WC gives NaCl-type MgSe (ε$_{biax}$ = -1% in the (001) plane) a calculated smallest direct gap of 2.552 eV. Experiment gives unstrained MgSe (zinc blende, F-43m) a band gap of 4.05 eV (300 K).
r2SCAN gives NbAlSr$_2$O$_6$ in Fm$\bar{3}$m, #225 (under biaxial strain of +1% in the (110) plane, other dimensions fixed) an E(ε) − E(0) of 3.230 meV/atom and an average in-plane stress (tensile positive) of 4.281 GPa.
r2SCAN+D3(BJ)-ATM gives YScS$_3$ in R3c, #161 an average electronic part of the relative permittivity of 6.489, a static refractive index n(0) averaged over directions of 2.547 and a birefringence (n$_e$ − n$_o$) of -0.005.
r2SCAN predicts that Zn$_3$Mg$_2$S$_4$Se in I$\bar{4}$m2, #119 has an average lattice thermal conductivity at 300 K of 13.86 W/m·K, a lattice thermal conductivity perpendicular to the c axis at 300 K of 16.44 W/m·K and a directionally averaged lattice thermal conductivity at 300 K without isotope scattering of 14.59 W/m·K.
vdW-DF3-opt2 gives V$_4$W$_2$ZrHfGe$_4$ in I4mm, #107 a density of states N(E) averaged over approximately E$_F$ ± 0.4 eV of 0.615 states/eV per atom.
PET-MAD-S 1.6 (machine-learned potential) gives Bi$_2$In$_2$PdAg in F222, #22 a ΔE$_f$ of -0.10 eV/atom.
LDA (VWN) predicts that FePt in P4/nmm has a net magnetization of 1.49 Bohr magnetons per atom. Measurements on FePt (P4/mmm) find a saturation moment per atom of 1.7 μB (magnetization).
PET-MAD-S 1.6 (machine-learned potential) predicts that PbCa$_2$SrTe$_3$Se in Pm, #6 has a ΔE$_f$ of -1.66 eV/atom.
PET-MAD-S 1.6 (machine-learned potential) predicts that GaB$_2$NSb$_2$ in P3m1, #156 has an isotropic shear modulus μ (Hill approximation) of 70.20 GPa, a Young's modulus E in the Hill approximation of 171.4 GPa, a stiffness matrix element C11 of 209.4 GPa, a stiffness matrix element C12 of 57.25 GPa, a stiffness matrix element C13 of 36.30 GPa and a stiffness matrix element C33 of 244.0 GPa.
TPSS predicts that Au$_3$Pt in P4/mmm, #123 has a density of states N(E) averaged over approximately E$_F$ ± 0.2 eV of 0.399 states/eV per atom and a ⟨v$_F$⟩ of 8.242 10⁵ m/s.
PBEsol gives Y2SnSe4 in C2/m a lowest zone-center optical phonon frequency (negative if imaginary) of 50.97 cm⁻¹.
r2SCAN gives SnKS$_3$ in P$\bar{1}$, #2 (ε$_{biax}$ = -1.5% in the (001) plane) (remark: without LO-TO splitting) an ω$_{max}$(Γ) of 472 cm⁻¹.
r2SCAN predicts that ZnCdBe$_2$Se$_4$ in Amm2, #38 has an electron band mass of 0.18 m₀.
r2SCAN gives wakefieldite (VYO$_4$) (remark: without LO-TO splitting) an ω$_{max}$(Γ) of 914 cm⁻¹. When VYO4 (I41/amd) is measured, the highest zone-centre phonon is 891 cm⁻¹ (powder, FT-Raman).
HSE06 predicts that Heusler InAu$_2$Y has a density of states N(E) averaged over approximately E$_F$ ± 0.2 eV of 0.350 states/eV per atom.
PBEsol predicts that K2ZnZrS4 in P2/m (remark: doubtful) has an average electronic part of the relative permittivity of 6.872 and a static refractive index n(0) averaged over directions of 2.622.